DFT results

Compound; Space group; System; Theory; Remark; Result; expt.
InHf2Mg; #225; -; LDA; -; energy of formation 0.0 eV per atom; -
ZnCd3STe3; #160; -1.5% biaxial strain in the (11-20) plane; PBEsol; -; lowest optical phonon at the zone centre (negative if imaginary) 22.89 cm⁻¹; -
MoP (molybdenum phosphide); #63; -; PET-MAD-S 1.6 (machine-learned potential); -; volume 14 Å³ per atom; MoP (P-6m2): volume = 14.35 Å³/atom (diffraction)
AgPdY2; #123; +1% biaxial strain in the (110) plane; r2SCAN; -; "lattice constant a 3.547 Å; lattice constant c 7.263 Å; density 7.126 g/cm³; mean distance to the nearest neighbour 3.048 Å; shortest distance from Ag to its first shell of neighbours 3.136 Å; longest distance from Ag to its first shell of neighbours 3.632 Å"; -
Ga3InAsSb3; #160; -1.5% biaxial strain in the (0001) plane; PET-OMat-S (machine-learned potential); -; lowest optical phonon at the zone centre (negative if imaginary) 27.85 cm⁻¹; -
ZnSiN2; R3m; -; rev-vdW-DF2; -; energy of formation -0.6 eV per atom; -
Na2In2S3Se; C2; on the lattice of Ag2In2S3Se; r²SCAN+SOC; -; calculated band gap 2.6 eV; unstrained NaInS1.5Se0.5 (alloy, R-3m): band gap = 2.89 eV (optical reflectance)
Al2SrTe4; #97; -; PBEsol; -; "elastic constant C33 74.55 GPa; elastic constant C44 20.62 GPa; Poisson's ratio (Hill average) 0.244; longitudinal speed of sound in a polycrystal 3.256 km/s; transverse speed of sound in a polycrystal 1.893 km/s; elastic Debye temperature 196.9 K"; -
ZnHf2N; #166; -; PET-MAD-S 1.6 (machine-learned potential); -; lowest optical phonon at the zone centre (negative if imaginary) 106.2 cm⁻¹; -
HgCd4S4Te; #44; -1% biaxial strain in the (001) plane; PET-OMat-S (machine-learned potential); -; lowest optical phonon at the zone centre (negative if imaginary) 26.41 cm⁻¹; -
As4Se3; R-3m; -; PET-MAD-S 1.6 (machine-learned potential); doubtful: it includes the strain energy of another functional's geometry; energy of formation 0.0 eV per atom; -
Ag4CuRh; #47; -; optB86b-vdW; -; "density of states within about 0.2 eV of the Fermi level 0.607 states/eV per atom; spin polarisation near the Fermi level -21.74 %; largest spin moment on one atom 0.363 μB"; -